Relaxed structures from a DFT study of Pt on La's site in La2O3 (P-3m1)

They can include metastable forms and reference structures, such as a clean host or a free molecule. Learned potentials proposed many of the starting structures, and made any amorphous part.

A periodic cell (La23O36Pt, charge -1), relaxed in DD-RSH-CAM with forces of up to 0.11 eV/Å left:
60
Lattice="7.8705 0 -6.1266 -3.9353 6.8161 -6.1266 3.9353 6.8161 6.1266" pbc="T T T"
O 3.99 9.125 -8.531
O 1.976 5.699 -8.298
O 5.916 5.722 -8.35
La 1.986 7.979 -7.769
La 3.951 4.541 -7.665
La 5.92 7.98 -7.701
O 5.633 3.619 -6.274
O 3.995 6.92 -6.184
O 5.863 10.137 -6.22
O 2.089 10.18 -6.174
O 1.908 3.425 -6.096
O 0.042 6.727 -6.091
O 7.845 6.896 -6.133
La 3.91 2.321 -4.56
La -1.993 5.65 -4.628
La 1.888 5.665 -4.578
La 5.861 5.669 -4.635
La 7.877 9.048 -4.597
La 0.072 9.093 -4.631
La 3.956 9.074 -4.633
La 5.942 12.535 -4.609
Pt 8.828 2.838 -4.157
O 7.851 4.595 -4.074
O -1.943 7.935 -4.122
O 7.873 11.321 -3.961
O 3.986 11.356 -3.977
O 5.631 1.039 -3.934
O -0.025 4.517 -3.889
O 3.891 4.587 -3.902
O 1.999 7.911 -3.944
O 5.904 7.932 -3.941
O 5.896 5.656 -2.191
O 9.82 5.709 -2.211
O 7.864 9.046 -2.175
O 0.041 9.051 -2.244
O 3.941 9.079 -2.183
O 2.028 12.507 -2.182
O -0.007 2.274 -2.089
O 1.925 5.634 -2.079
O 3.866 2.319 -2.034
La 7.889 4.543 -1.561
La 0.006 11.367 -1.564
La 3.952 4.588 -1.508
La 1.973 7.945 -1.518
La 5.908 7.939 -1.53
La 3.974 11.355 -1.534
La 1.898 1.093 -1.405
La -0.086 4.524 -1.414
La 9.84 7.961 -1.441
O 0.002 13.307 -0.172
O 7.824 6.786 -0.067
O 3.944 6.835 -0.01
O 1.975 10.183 0.004
O 1.928 3.408 0.222
La 2.027 5.717 1.532
La 5.987 5.721 1.538
La 3.94 9.097 1.559
O 4.026 4.576 2.11
O 1.989 7.976 2.22
O 5.894 7.972 2.227

A periodic cell (La23O36Pt, charge -2, net moment 1 μB), relaxed in DD-RSH-CAM with forces of up to 0.11 eV/Å left:
60
Lattice="7.8705 0 -6.1266 -3.9353 6.8161 -6.1266 3.9353 6.8161 6.1266" pbc="T T T"
O 1.96 5.622 -8.347
O 5.938 5.751 -8.308
La 3.953 4.516 -7.654
La 1.892 7.859 -7.69
La 5.977 8.005 -7.73
O 3.899 9.061 -7.463
O 5.612 3.51 -6.292
O 0.046 6.688 -6.171
O 6.18 10.26 -6.121
O 3.876 6.495 -6.026
La 3.944 9.073 -4.785
La 5.785 5.627 -4.659
La 3.945 2.234 -4.558
La -1.949 5.665 -4.624
La 1.956 5.656 -4.624
La 7.873 9.081 -4.643
La 0.058 9.209 -4.647
La 5.993 12.504 -4.631
Pt 8.832 2.849 -4.211
O -1.926 7.93 -4.088
O 5.862 7.929 -4.069
O 2 7.964 -4.073
O 3.993 11.317 -4.094
O 7.813 4.598 -4.045
O 5.734 1.034 -3.868
O -0.021 4.518 -3.89
O 3.892 4.474 -3.879
O 7.945 11.351 -3.943
O 0.06 9.078 -2.272
O 3.942 9.067 -2.276
O 1.924 5.702 -2.183
O 5.884 5.677 -2.222
O 9.77 5.732 -2.173
O 7.828 9.026 -2.231
O 2.052 12.499 -2.218
O 3.884 2.249 -2.058
O 0.007 2.291 -2.086
La 7.851 4.579 -1.587
La 1.994 7.962 -1.579
La 5.881 7.95 -1.582
La 3.953 11.31 -1.583
La -0.022 4.552 -1.453
La 3.909 4.553 -1.494
La 9.827 8.007 -1.451
La -0.005 11.391 -1.539
La 1.905 1.081 -1.438
O 0.052 13.334 -0.174
O 7.822 6.837 -0.051
O 0.034 6.915 -0.063
O 2.093 3.595 0.015
O 3.92 6.887 -0.033
O 2.037 10.179 -0.03
O 5.801 10.185 -0.022
O 5.696 3.614 0.091
La 1.986 5.749 1.546
La 5.949 5.695 1.503
La 3.949 9.101 1.541
O 3.95 4.66 2.191
O 2.001 7.997 2.23
O 5.886 7.971 2.232

A periodic cell (La23O36Pt, charge -3), relaxed in DD-RSH-CAM with forces of up to 0.11 eV/Å left:
60
Lattice="7.8705 0 -6.1266 -3.9353 6.8161 -6.1266 3.9353 6.8161 6.1266" pbc="T T T"
O 1.964 5.599 -8.34
O 5.947 5.751 -8.295
La 1.883 7.836 -7.681
La 5.926 8.028 -7.733
La 3.973 4.502 -7.648
O 3.841 9.019 -7.181
O 5.603 3.465 -6.28
O 0.027 6.707 -6.193
O 6.206 10.29 -6.11
O 3.88 6.412 -6.028
La 3.933 9.087 -4.766
La 5.809 5.609 -4.665
La 1.971 5.661 -4.654
La 7.883 9.074 -4.658
La 3.972 2.218 -4.57
La -1.946 5.678 -4.61
La -0.001 9.247 -4.642
La 6.002 12.494 -4.632
O 5.866 7.927 -4.099
O 1.966 8 -4.112
O 3.982 11.335 -4.089
Pt 8.818 2.809 -3.956
O 7.802 4.548 -3.976
O -1.918 7.918 -4.02
O 5.757 1.007 -3.86
O -0.012 4.514 -3.917
O 3.906 4.468 -3.904
O 7.96 11.347 -3.94
O 1.93 5.771 -2.276
O 7.837 9.018 -2.259
O 3.936 9.074 -2.255
O 5.93 5.707 -2.249
O 0.062 9.082 -2.24
O 2.043 12.515 -2.221
O 3.928 2.222 -2.108
O -0.013 2.282 -2.118
O 9.749 5.741 -2.15
La 7.849 4.522 -1.586
La 5.889 7.949 -1.589
La 1.987 7.97 -1.588
La 3.939 11.322 -1.584
La 1.92 1.143 -1.458
La 0.057 4.549 -1.482
La 3.908 4.563 -1.523
La 9.826 7.998 -1.461
La -0.023 11.406 -1.538
O 2.134 3.671 -0.304
O 0.047 13.341 -0.158
O 3.956 6.908 -0.05
O 0.095 6.842 -0.022
O 7.814 6.889 -0.023
O 2.036 10.185 -0.022
O 5.802 10.178 -0.037
O 5.629 3.688 0.094
La 1.936 5.692 1.539
La 5.928 5.71 1.492
La 3.941 9.087 1.517
O 3.931 4.676 2.197
O 1.999 7.964 2.207
O 5.883 7.992 2.234

A periodic cell (La23O36Pt, charge +1, net moment 2 μB), relaxed in DD-RSH-CAM with forces of up to 0.16 eV/Å left:
60
Lattice="7.8705 0 -6.1266 -3.9353 6.8161 -6.1266 3.9353 6.8161 6.1266" pbc="T T T"
O 4.025 9.142 -8.546
O 5.906 5.78 -8.443
O 1.968 5.747 -8.236
La 1.98 8.015 -7.783
La 3.962 4.562 -7.66
La 5.935 7.948 -7.576
O 5.693 3.767 -6.252
O 5.845 10.135 -6.234
O 1.934 3.434 -6.082
O 7.795 6.846 -6.098
O 4.123 6.923 -6.14
O 2.097 10.146 -6.132
O -0.044 6.834 -6.006
La -2.017 5.577 -4.689
La 0.185 9.071 -4.693
La 3.922 2.358 -4.566
La 1.875 5.646 -4.574
La 5.831 5.71 -4.646
La 3.991 9.075 -4.586
La 7.893 9.065 -4.558
La 5.947 12.571 -4.576
Pt 8.715 2.779 -4.204
O -2.123 8.052 -4.174
O 7.894 4.411 -4.088
O 5.667 1.099 -3.935
O -0.044 4.51 -3.937
O 3.889 4.614 -3.896
O 2.028 7.907 -3.946
O 5.929 7.956 -3.892
O 7.851 11.319 -3.94
O 4.005 11.353 -3.948
O 9.797 5.656 -2.295
O -0.001 9.003 -2.311
O 5.947 5.642 -2.193
O 2.017 12.482 -2.186
O -0.01 2.256 -2.127
O 1.916 5.64 -2.067
O 3.943 9.077 -2.132
O 7.904 9.05 -2.125
O 3.866 2.347 -2.019
La -0.008 11.334 -1.581
La 1.904 1.083 -1.462
La -0.13 4.524 -1.478
La 3.973 4.626 -1.539
La 5.943 7.948 -1.515
La 9.867 7.899 -1.477
La 1.962 7.954 -1.534
La 3.984 11.348 -1.531
La 7.905 4.577 -1.409
O -0.044 13.288 -0.194
O 7.88 6.692 -0.075
O 3.917 6.804 0.021
O 1.913 10.224 0.024
O 1.782 3.352 0.26
La 2.099 5.783 1.465
La 3.968 9.091 1.539
La 5.993 5.704 1.558
O 4.005 4.542 2.066
O 2.004 7.962 2.193
O 5.93 7.963 2.199

A periodic cell (La23O36Pt, charge +7, net moment 6 μB), relaxed in HSE06 with forces of up to 0.12 eV/Å left:
60
Lattice="7.8705 0 -6.1266 -3.9353 6.8161 -6.1266 3.9353 6.8161 6.1266" pbc="T T T"
O 5.319 8.22 -9.97
O 5.812 5.645 -8.398
O 1.846 5.868 -8.316
La 3.745 4.594 -7.812
La 5.876 7.796 -7.562
La 1.844 8.047 -7.555
O 3.934 9.086 -6.975
O 2.144 3.468 -6.178
O 7.817 6.548 -6.119
O 3.964 6.702 -6.101
O -0.197 6.995 -6.126
O 5.994 10.321 -6.086
O 7.852 0.667 -5.968
O 6.492 3.09 -5.966
Pt 7.872 2.27 -4.888
La 3.941 2.355 -4.7
La -2.04 5.642 -4.701
La 1.948 5.624 -4.628
La 6.132 5.661 -4.553
La -0.127 8.899 -4.552
La 7.928 9.094 -4.631
La 5.802 12.701 -4.557
La 3.936 9.087 -4.482
O -0.077 4.582 -4.117
O 4.082 4.654 -4.124
O 7.703 11.43 -4.133
O 1.932 7.923 -3.978
O 5.944 7.932 -3.979
O 3.928 11.404 -3.983
O 6.435 1.508 -3.842
O 7.933 3.898 -3.842
O 0.001 2.272 -2.402
O 3.953 2.365 -2.275
O 9.912 5.619 -2.272
O 1.987 5.552 -2.218
O 6.128 5.688 -2.182
O -0.101 8.891 -2.182
O 7.971 9.169 -2.222
O 1.848 12.544 -2.219
O 3.937 9.088 -2.032
La 1.963 1.196 -1.673
La -0.048 4.509 -1.671
La 4.073 4.682 -1.682
La 9.894 7.929 -1.673
La 0.053 11.172 -1.68
La 1.985 7.841 -1.544
La 5.992 8.02 -1.544
La 3.832 11.401 -1.544
La 8.021 4.598 -1.434
O 1.835 10.348 -0.05
O 5.756 3.439 0.047
O 3.897 6.636 -0.048
O 8.128 6.902 0.003
O 1.399 3.055 0.16
La 2.039 5.636 1.425
La 3.936 9.089 1.38
La 5.867 5.728 1.497
O 3.96 4.362 2.002
O 1.975 7.867 2.009
O 5.975 8.002 2.009

A periodic cell (La23O36Pt, charge +5, net moment 2 μB), relaxed in HSE06 with forces of up to 0.42 eV/Å left:
60
Lattice="7.8705 0 -6.1266 -3.9353 6.8161 -6.1266 3.9353 6.8161 6.1266" pbc="T T T"
O 3.912 9.454 -8.421
O 5.895 5.653 -8.233
O 1.841 5.818 -8.241
La 3.788 4.685 -7.682
La 5.746 7.947 -7.652
La 1.939 8.093 -7.564
O 3.948 7.066 -6.228
O 5.873 10.275 -6.196
O 7.834 0.469 -6.079
O 2.095 3.434 -6.127
O -0.167 6.959 -6.094
O 6.484 3.016 -5.908
O 7.928 6.369 -5.917
Pt 7.857 2 -4.948
La 3.981 2.296 -4.645
La -1.974 5.649 -4.601
La 1.996 5.645 -4.603
La 5.98 5.854 -4.62
La -0.104 8.935 -4.564
La 7.902 9.222 -4.61
La 3.9 9.128 -4.528
La 5.845 12.614 -4.501
O 4.089 4.612 -4.11
O -0.003 4.59 -4.047
O 5.928 8.048 -3.957
O 3.898 11.426 -3.953
O 7.782 11.48 -3.958
O 6.31 1.251 -3.931
O 1.943 7.926 -3.934
O -2.44 7.967 -3.94
O 7.893 3.352 -3.511
O 0.033 2.271 -2.361
O 9.824 5.696 -2.255
O 6.124 5.775 -2.262
O 3.96 2.349 -2.231
O 2.058 5.566 -2.164
O -0.082 8.874 -2.15
O 7.951 9.238 -2.16
O 1.808 12.511 -2.157
O 3.913 9.105 -2.063
La 9.879 7.987 -1.651
La 1.978 1.16 -1.627
La 0.02 4.502 -1.563
La 4.179 4.643 -1.643
La -0.08 11.172 -1.584
La 1.996 7.862 -1.536
La 5.993 8.091 -1.524
La 3.809 11.422 -1.503
La 7.968 4.765 -1.153
O 5.953 3.446 -0.08
O 8.075 6.934 0.002
O 1.815 10.348 0.007
O 3.906 6.646 0.051
O 1.409 2.979 0.241
La 3.982 9.108 1.438
La 2.05 5.739 1.474
La 5.782 5.656 1.564
O 1.966 7.972 2.049
O 3.879 4.365 2.134
O 5.981 7.953 2.072

A periodic cell (La23O36Pt, charge +3, net moment 2 μB), relaxed in HSE06 with forces of up to 0.31 eV/Å left:
60
Lattice="7.8705 0 -6.1266 -3.9353 6.8161 -6.1266 3.9353 6.8161 6.1266" pbc="T T T"
O 5.904 5.684 -8.406
O 1.834 5.817 -8.343
La 3.811 4.673 -7.735
La 5.816 7.839 -7.56
La 1.845 8.036 -7.458
O 3.898 9.066 -7.197
O 2.142 3.434 -6.131
O 4.099 6.455 -6.077
O 7.827 6.548 -6.119
O -0.203 7.013 -6.138
O 6.081 10.547 -6.076
O 7.898 0.571 -6.034
O 6.434 3.178 -6.03
Pt 7.902 2.282 -4.922
La 3.924 2.253 -4.691
La -1.987 5.744 -4.662
La 2.089 5.568 -4.613
La 6.012 5.638 -4.617
La -0.084 8.997 -4.558
La 3.931 9.07 -4.643
La 7.9 9.228 -4.637
La 5.843 12.542 -4.646
O -0.003 4.6 -4.121
O 4.085 4.489 -3.968
O 1.984 7.892 -4.008
O 5.928 7.993 -4.019
O 3.864 11.345 -4.041
O 7.833 11.506 -3.996
O 6.548 1.54 -3.884
O 7.949 4.014 -3.88
O -2.43 8.21 -3.878
O 0.02 2.291 -2.428
O 3.949 2.226 -2.315
O 2.021 5.557 -2.182
O 6.087 5.716 -2.16
O 9.838 5.718 -2.25
O 7.936 9.189 -2.207
O 1.848 12.502 -2.223
O -0.039 8.922 -2.142
O 3.939 9.089 -2.083
La 1.934 1.142 -1.664
La -0.031 4.52 -1.643
La 4.108 4.575 -1.6
La 1.994 7.83 -1.555
La 5.984 8.021 -1.587
La 9.895 7.994 -1.619
La -0.048 11.204 -1.576
La 3.818 11.393 -1.587
La 8.013 4.495 -1.486
O 3.885 6.65 -0.032
O 1.874 10.37 -0.032
O 1.41 3.048 0.124
O 5.454 3.378 0.058
O 8.199 6.991 0.059
La 3.93 9.111 1.379
La 5.739 5.618 1.476
La 1.918 5.678 1.497
O 1.942 7.944 2.001
O 5.917 7.922 1.991
O 3.805 4.443 2.163

A periodic cell (La23O36Pt, charge +2, net moment 1 μB), relaxed in HSE06 with forces of up to 0.24 eV/Å left:
60
Lattice="7.8705 0 -6.1266 -3.9353 6.8161 -6.1266 3.9353 6.8161 6.1266" pbc="T T T"
O 5.921 5.685 -8.392
O 1.851 5.798 -8.315
La 3.823 4.656 -7.709
La 5.833 7.841 -7.549
La 1.882 8.059 -7.544
O 3.922 9.066 -7.174
O 2.156 3.431 -6.125
O 4.109 6.445 -6.073
O 7.838 6.556 -6.1
O -0.196 7.001 -6.121
O 6.113 10.53 -6.071
O 7.846 0.487 -6.033
O 6.443 3.18 -6.017
Pt 7.869 2.265 -4.904
La 3.974 2.242 -4.635
La 2.083 5.59 -4.621
La 6.02 5.627 -4.591
La -1.985 5.75 -4.644
La -0.089 9.018 -4.59
La 3.944 9.088 -4.634
La 7.902 9.206 -4.624
La 5.891 12.598 -4.631
O -0.001 4.589 -4.121
O 1.992 7.917 -4.004
O 5.932 7.991 -4.004
O 3.876 11.358 -4.018
O 7.856 11.491 -3.975
O 6.397 1.454 -3.886
O 4.076 4.496 -3.948
O -2.464 8.2 -3.885
O 7.91 4.039 -3.845
O 0.002 2.286 -2.413
O 3.912 2.253 -2.259
O 2.012 5.587 -2.192
O 6.065 5.724 -2.15
O 9.834 5.699 -2.24
O -0.052 8.926 -2.166
O 7.94 9.176 -2.195
O 1.862 12.506 -2.195
O 3.947 9.098 -2.077
La 1.91 1.164 -1.603
La -0.003 4.504 -1.607
La 4.083 4.587 -1.567
La 1.993 7.86 -1.552
La 5.986 8.02 -1.554
La 9.898 7.973 -1.593
La -0.038 11.212 -1.565
La 3.827 11.4 -1.571
La 7.991 4.509 -1.468
O 3.907 6.679 -0.036
O 8.135 6.961 0.048
O 1.87 10.316 -0.047
O 1.469 3.125 0.118
O 5.49 3.417 0.052
La 3.935 9.092 1.395
La 1.901 5.632 1.507
La 5.77 5.636 1.495
O 1.945 7.926 2.025
O 5.927 7.933 2.023
O 3.825 4.452 2.17

A periodic cell (La23O36Pt, net moment 1 μB), relaxed in HSE06:
60
Lattice="7.8705 0 -6.1266 -3.9353 6.8161 -6.1266 3.9353 6.8161 6.1266" pbc="T T T"
O 3.964 6.96 -12.019
Pt 3.947 8.03 -10.329
O 3.941 8.981 -8.577
O 1.899 5.688 -8.388
O 5.923 5.688 -8.364
La 3.923 4.553 -7.689
La 1.962 7.927 -7.638
La 5.909 7.911 -7.615
O 5.627 3.58 -6.309
O 3.885 6.906 -6.229
O 7.812 6.87 -6.197
O 2.021 10.066 -6.188
O 5.777 10.131 -6.174
O 1.959 3.436 -6.115
O 0.069 6.839 -6.116
La 3.912 2.336 -4.658
La -1.949 5.576 -4.61
La 5.939 5.614 -4.599
La 1.937 5.682 -4.584
La 7.855 9.001 -4.589
La 0.023 9.124 -4.64
La 3.905 9.063 -4.618
La 5.825 12.41 -4.647
O 5.95 1.168 -4.136
O -1.983 7.967 -4.078
O 3.91 4.576 -3.953
O 5.871 7.904 -3.965
O 7.837 11.293 -4.046
O 0.002 4.512 -3.921
O 7.942 4.782 -3.935
O 1.95 7.945 -3.922
O 3.876 11.345 -3.941
O 3.988 2.237 -2.258
O 1.93 5.692 -2.152
O -0.035 9.086 -2.188
O 3.923 9.084 -2.155
O 7.84 9.051 -2.188
O -0.003 2.285 -2.111
O 5.941 5.659 -2.142
O 1.946 12.562 -2.065
O 9.925 5.712 -2.021
La 7.9 4.503 -1.639
La 3.935 4.529 -1.531
La 1.951 7.939 -1.516
La 5.878 7.924 -1.528
La 0.039 11.302 -1.511
La 3.926 11.355 -1.512
La 2.004 1.244 -1.44
La -0.012 4.534 -1.437
La 9.825 8.04 -1.432
O 2.31 3.491 -0.141
O 3.981 6.841 0.039
O 1.974 10.221 0.002
O 7.84 6.831 0.075
La 5.922 5.766 1.547
La 3.937 9.068 1.544
La 2.032 5.662 1.558
O 4.006 4.548 2.226
O 1.975 7.94 2.21
O 5.9 7.994 2.216

A periodic cell (La23O36Pt, charge +7, net moment 6 μB), relaxed in DD-RSH-CAM with forces of up to 0.12 eV/Å left:
60
Lattice="7.8705 0 -6.1266 -3.9353 6.8161 -6.1266 3.9353 6.8161 6.1266" pbc="T T T"
O 5.822 5.612 -8.39
O 1.827 5.833 -8.311
La 3.73 4.592 -7.839
La 5.848 7.823 -7.649
La 1.882 8.056 -7.645
O 3.934 9.088 -6.982
O 2.14 3.453 -6.164
O 7.844 6.56 -6.136
O 3.98 6.678 -6.116
O -0.196 6.968 -6.143
O 6.009 10.352 -6.1
O 7.842 0.639 -5.926
O 6.475 3.112 -5.925
Pt 7.873 2.269 -4.82
La 3.925 2.338 -4.673
La -2.02 5.634 -4.673
La 1.972 5.612 -4.655
La 7.928 9.123 -4.656
La 6.155 5.716 -4.542
La -0.088 8.852 -4.542
La 3.936 9.086 -4.51
La 5.743 12.693 -4.546
O 4.112 4.646 -4.151
O 7.697 11.46 -4.153
O -0.051 4.569 -4.08
O 1.964 7.896 -3.978
O 5.953 7.971 -3.981
O 3.889 11.391 -3.986
O 6.336 1.452 -3.85
O 7.933 4.01 -3.85
O -2.456 8.163 -3.852
O 3.918 2.374 -2.268
O 9.935 5.644 -2.265
O 0.001 2.273 -2.218
O 2.001 5.558 -2.242
O 6.11 5.721 -2.177
O -0.064 8.89 -2.176
O 7.959 9.177 -2.245
O 1.846 12.529 -2.241
O 3.938 9.088 -2.044
La 2.027 1.137 -1.685
La -0.029 4.595 -1.683
La 4.08 4.696 -1.711
La 9.81 7.902 -1.685
La 0.062 11.159 -1.709
La 8.011 4.56 -1.522
La 2.004 7.846 -1.54
La 5.978 8.034 -1.54
La 3.828 11.383 -1.542
O 5.719 3.435 0.037
O 3.887 6.646 -0.036
O 8.105 6.925 -0.011
O 1.849 10.352 -0.036
O 1.429 3.061 0.2
La 2.034 5.657 1.452
La 5.84 5.712 1.473
La 3.935 9.089 1.457
O 3.935 4.342 1.98
O 1.975 7.895 2.045
O 5.949 7.987 2.046

A periodic cell (La23O36Pt, charge +5, net moment 2 μB), relaxed in DD-RSH-CAM with forces of up to 0.29 eV/Å left:
60
Lattice="7.8705 0 -6.1266 -3.9353 6.8161 -6.1266 3.9353 6.8161 6.1266" pbc="T T T"
O 5.88 5.656 -8.222
O 1.855 5.771 -8.239
La 3.795 4.64 -7.668
La 5.709 7.937 -7.692
La 1.862 8.034 -7.497
O 3.916 7.12 -6.27
O 5.828 10.191 -6.28
O -0.069 6.997 -6.17
O 7.796 0.354 -6.11
O 2.11 3.427 -6.119
O 6.372 2.987 -5.97
O 7.945 6.37 -5.88
Pt 7.815 1.952 -4.974
La 4.04 2.293 -4.618
La -2.019 5.64 -4.608
La 2.002 5.627 -4.566
La 6.009 5.847 -4.588
La 3.906 9.117 -4.558
La 7.913 9.193 -4.6
La -0.104 8.895 -4.515
La 5.911 12.658 -4.462
O 4.103 4.631 -4.082
O -0.015 4.617 -4.043
O 5.924 8.034 -3.957
O 3.912 11.438 -4.03
O 6.324 1.241 -3.868
O -2.412 7.943 -3.947
O 1.945 7.913 -3.924
O 7.791 11.442 -3.949
O 7.816 3.438 -3.623
O 7.843 2.902 -2.463
O 0.093 2.304 -2.343
O 3.933 2.356 -2.209
O 9.795 5.69 -2.246
O 6.153 5.765 -2.233
O 7.931 9.217 -2.18
O 1.815 12.476 -2.185
O 2.053 5.561 -2.133
O -0.087 8.85 -2.139
O 3.917 9.113 -2.079
La 1.962 1.099 -1.638
La -0.023 4.514 -1.558
La 4.193 4.632 -1.64
La 9.916 8.021 -1.593
La -0.111 11.163 -1.578
La 2.006 7.868 -1.539
La 5.995 8.096 -1.532
La 3.818 11.404 -1.534
La 7.983 4.872 -0.989
O 6.016 3.412 -0.125
O 8.107 7.004 0.032
O 1.789 10.356 -0.019
O 3.926 6.657 0.073
O 1.352 2.93 0.257
La 2.074 5.824 1.497
La 4.029 9.128 1.463
La 5.765 5.651 1.58
O 3.854 4.34 2.118
O 5.993 7.925 2.091
O 2.01 8.019 2.058

A periodic cell (La23O36Pt, charge +3, net moment 2 μB), relaxed in DD-RSH-CAM with forces of up to 0.15 eV/Å left:
60
Lattice="7.8705 0 -6.1266 -3.9353 6.8161 -6.1266 3.9353 6.8161 6.1266" pbc="T T T"
O 5.191 8.326 -9.976
O 5.952 5.735 -8.481
O 1.864 5.824 -8.299
La 3.838 4.679 -7.747
La 1.943 8.1 -7.661
La 5.919 7.781 -7.414
O 3.975 9.044 -7.184
O 2.173 3.431 -6.156
O 7.786 6.529 -6.158
O 4.222 6.393 -6.08
O -0.323 7 -6.052
O 6.142 10.527 -6.092
O 7.799 0.574 -6.019
O 6.462 3.129 -6.009
Pt 7.8 2.317 -4.936
La -1.917 5.632 -4.723
La 2.141 5.558 -4.66
La 0.061 9.006 -4.673
La 3.967 9.121 -4.655
La 3.912 2.219 -4.597
La 7.903 9.248 -4.618
La 5.897 12.635 -4.635
La 6.023 5.672 -4.525
O 0.051 4.553 -4.141
O 2.058 7.894 -4.049
O 5.946 8.007 -4.014
O 3.89 11.385 -4.024
O 7.847 11.513 -3.982
O 6.252 1.471 -3.899
O 7.849 4.061 -3.874
O 4.102 4.477 -3.939
O -0.079 2.299 -2.389
O 9.831 5.648 -2.276
O 3.874 2.264 -2.208
O 2.036 5.589 -2.234
O -0.042 8.887 -2.241
O 7.954 9.196 -2.207
O 1.85 12.492 -2.189
O 6.066 5.737 -2.118
O 3.943 9.113 -2.093
La 0.038 4.544 -1.69
La 9.843 7.895 -1.658
La 1.868 1.173 -1.568
La 4.095 4.591 -1.56
La 2.028 7.843 -1.602
La 5.996 8.05 -1.554
La -0.047 11.164 -1.622
La 3.852 11.407 -1.606
La 8 4.493 -1.46
O 3.86 6.677 -0.043
O 8.124 6.961 0.019
O 1.872 10.347 0.017
O 1.462 3.148 0.103
O 5.557 3.4 0.055
La 3.896 9.052 1.406
La 1.9 5.594 1.468
La 5.764 5.647 1.505
O 1.906 7.891 2.01
O 5.879 7.931 2.047
O 3.834 4.437 2.12

A periodic cell (La23O36Pt, charge +2, net moment 1 μB), relaxed in DD-RSH-CAM with forces of up to 0.16 eV/Å left:
60
Lattice="7.8705 0 -6.1266 -3.9353 6.8161 -6.1266 3.9353 6.8161 6.1266" pbc="T T T"
O 5.91 5.691 -8.372
O 1.844 5.815 -8.332
La 3.799 4.664 -7.709
La 5.833 7.855 -7.555
La 1.903 8.06 -7.55
O 3.927 9.077 -7.181
O 2.059 3.476 -6.184
O 4.071 6.455 -6.076
O 7.831 6.548 -6.09
O -0.229 7.002 -6.089
O 6.142 10.514 -6.077
O 7.849 0.522 -6.015
O 6.455 3.163 -6.006
Pt 7.875 2.272 -4.897
La 4.002 2.228 -4.609
La 2.069 5.586 -4.611
La 6.013 5.631 -4.594
La -1.984 5.762 -4.62
La -0.08 9.017 -4.594
La 3.939 9.082 -4.637
La 7.903 9.206 -4.608
La 5.891 12.586 -4.627
O -0.018 4.586 -4.095
O 4.066 4.482 -3.965
O 1.988 7.91 -4.015
O 5.93 7.989 -4.012
O 3.884 11.354 -4.029
O 7.859 11.488 -3.969
O 6.402 1.469 -3.881
O 7.92 4.045 -3.852
O -2.477 8.202 -3.874
O 0.003 2.278 -2.407
O 3.93 2.252 -2.247
O 2.018 5.581 -2.178
O 6.072 5.722 -2.175
O 9.841 5.692 -2.226
O -0.048 8.917 -2.185
O 7.936 9.18 -2.174
O 1.866 12.501 -2.194
O 3.939 9.089 -2.122
La 1.917 1.156 -1.603
La -0.006 4.5 -1.606
La 4.101 4.598 -1.577
La 2.002 7.862 -1.563
La 5.966 8.023 -1.564
La 9.895 7.972 -1.592
La -0.027 11.192 -1.575
La 3.844 11.375 -1.579
La 7.993 4.513 -1.469
O 3.961 6.714 -0.074
O 1.877 10.269 -0.063
O 1.446 3.103 0.126
O 5.499 3.438 0.05
O 8.149 6.954 0.064
La 3.933 9.092 1.408
La 1.89 5.627 1.528
La 5.776 5.641 1.505
O 1.948 7.917 2.035
O 5.943 7.948 2.027
O 3.823 4.463 2.159

A periodic cell (La23O36Pt, charge +6, atomic moments summing to 2.7 μB), relaxed in r2SCAN with forces of up to 0.79 eV/Å left:
60
Lattice="7.8705 0 -6.1266 -3.9353 6.8161 -6.1266 3.9353 6.8161 6.1266" pbc="T T T"
O 5.888 5.672 -8.286
O 1.865 5.813 -8.274
La 3.814 4.663 -7.679
La 5.776 7.925 -7.577
La 1.903 8.055 -7.475
O -0.103 6.969 -6.155
O 3.923 7.047 -6.228
O 5.848 10.165 -6.211
O 7.837 0.419 -6.12
O 2.109 3.449 -6.125
O 6.484 3.044 -5.966
O 7.885 6.52 -5.993
Pt 7.866 2.013 -4.963
La 3.975 2.299 -4.654
La -1.99 5.628 -4.642
La 2.017 5.634 -4.604
La 6.034 5.792 -4.566
La -0.102 8.923 -4.553
La 7.882 9.168 -4.626
La 3.903 9.097 -4.516
La 5.882 12.621 -4.496
O -0.011 4.599 -4.067
O 4.115 4.617 -4.081
O 3.912 11.438 -4.029
O 7.785 11.453 -3.988
O 6.394 1.279 -3.914
O 1.922 7.92 -3.93
O -2.471 7.997 -3.946
O 5.914 7.987 -3.931
O 7.891 3.437 -3.565
O 0.034 2.279 -2.378
O 7.867 2.795 -2.381
O 3.971 2.319 -2.25
O 2.052 5.554 -2.154
O 6.139 5.731 -2.198
O 9.777 5.651 -2.242
O -0.092 8.884 -2.16
O 7.941 9.216 -2.18
O 1.811 12.49 -2.173
O 3.914 9.109 -2.055
La 9.875 7.973 -1.656
La 1.977 1.151 -1.639
La 0.001 4.512 -1.595
La 4.158 4.606 -1.608
La -0.093 11.172 -1.576
La 1.978 7.854 -1.509
La 5.983 8.074 -1.505
La 3.826 11.416 -1.517
La 7.951 4.805 -0.996
O 5.946 3.386 -0.069
O 8.111 7.005 0.031
O 1.842 10.331 0.002
O 3.908 6.646 0.057
O 1.404 3.006 0.181
La 3.964 9.108 1.405
La 2.014 5.719 1.468
La 5.755 5.661 1.562
O 1.968 7.936 2.039
O 3.85 4.367 2.124
O 5.979 7.954 2.057
